- TaVS₅ (space group Pmm2): PBE+D3(BJ) maximum distance from Ta to its first-shell neighbors 2.395 angstrom
- SiO2 (space group P6422), +4.5% uniaxial strain along [1-100], other dimensions held: PBE0@PBE calculated bandgap 8.02 eV; vs experimental value: unstrained SiO2 (amorphous, fused silica): band gap = 9.0 eV (298 K)
- GeSi₁₁ (space group P3m1): PBE V/N 20.7 Å3/atom
- MnFe2Ni3 (space group P2/m), -0.75% biaxial strain in the (001) plane: AM05 average DOS within approximately ±0.2 eV of the Fermi level 1.027 states/eV per atom, DOS spin polarization near EF 25.10 %, highest spin moment of any atom 2.396 μB
- TiTaSi₄ (space group F222), uniaxial [100] strain of +4.5%: PET-OMat-S (machine-learned potential) V/N 14.9 Å3/atom
- Hg3S2Te (space group C2), P1 order with 27% unlike pairs: PBE+D3(BJ) V/N 26.3 Å3/atom
- BaHfGe₂Cl (space group Cc), uniaxial [100] strain of -1.2%: PBE V/N 27.4 Å3/atom
- cubic spinel CuRh₂O₄, under 6 GPa: PBEsol highest spin moment of any atom 0.219 μB; vs experimental value: CuRh2O4 (I41/amd): ordered moment = 0.56 μB (for Cu, reduced by quantum fluctuations, at 4 K, by neutron diffraction, on a powder)
- AlCo (space group R3̄m): EAM (force field) (remark: doubtful: it relaxed to a cell whose proportions differ from the given one's by over 8%; without LO-TO splitting) highest optical phonon frequency at Γ 310 cm⁻¹
- CuInAsCl, sheet: LDA (remark: doubtful) average DOS within approximately ±0.2 eV of the Fermi level 0.511 states/eV per atom
- PdMoS₄ (space group Imma): PET-OMat-S (machine-learned potential) V/N 20.1 Å3/atom
- In₆Se₇ (space group P2₁/m), ε = +1.6% along [010], all other strain components zero: r²SCAN mean nearest-neighbor separation 2.730 angstrom, min. Se–1NN distance 2.649 angstrom, maximum distance from Se to its first-shell neighbors 3.166 angstrom